Formula & Symmetry & System & Method & Remark & Result & experimental value \\
\hline
CaMoO$_4$ & No. 88 & under an applied pressure of 16 GPa & DSH & - & computed lowest direct band-gap energy E$_{dir}$ 5.880 eV & CaMoO4 (I41/a) at ambient pressure: band gap 3.87 eV (powder, optical band gap) \\
Pd$_2$Cu$_{13}$ & No. 2 & - & MEAM (force field) & without LO-TO splitting & highest phonon wavenumber at q = 0 (without LO–TO splitting) 217 cm-1 & - \\
BeTe & F-43m & - & mBJ & - & computed E$_g$ 2.7 eV & band gap 2.8 eV \\
TiCo$_2$Sn & No. 123 & biaxially strained by +1% in the (001) plane, cell otherwise fixed & MACE-MPA-0 (machine-learned potential) & without LO-TO splitting & highest phonon wavenumber at q = 0 (without LO–TO splitting) 246 cm-1 & - \\
ramsdellite-type TiO$_2$ & - & -2.4% uniaxial deformation along [001] & HSE06 & - & V/N 11 Å3/atom & unstrained TiO2 (Pnma): volume 11.43 Å³/atom (diffraction) \\
HfTiSe$_2$Te$_2$ & No. 12 & - & HSE06 & - & computed E$_g$ 0.0 eV & - \\
Y4CGe2 & I4/mmm & - & SevenNet-l3i5 (machine-learned potential) & - & lowest zone-centre optic mode frequency (negative when imaginary) -111.2 cm-1 & - \\
La$_2$IrO$_5$ & No. 87 & under an applied pressure of 2.5 GPa & SOGGA & - & near-Fermi-level density of states (DOS, window half-width ≈ 0.4 eV) 0.583 states/eV per atom & - \\
Ti$_3$AlC$_2$ MAX phase & - & biaxially strained by -3% in the (11-20) plane, cell otherwise fixed & HSE06 & - & near-Fermi-level density of states (DOS, window half-width ≈ 0.4 eV) 0.213 states/eV per atom; energy difference ΔE with respect to the unstrained lattice 33.37 meV per atom; average in-plane normal stress (+ tensile, − compressive) -15.25 GPa & - \\
Ba2BiTaO6 & C2/m & +3% biaxial strain in the (010) plane & GLLB-SC & - & hole eff. mass (directional harmonic avg.) 0.482 m_e & - \\
SnO & No. 31 & [001]–[010] shear strain: +5.4% & rev-vdW-DF2 & doubtful: the differences between the cells may be largely numerical noise or rounding & effective mass of electrons 0.34 m_e & - \\
TaV5 & P-3m1 & - & PET-OMat-S (machine-learned potential) & - & ΔH$_f$ 0.0 eV/atom & - \\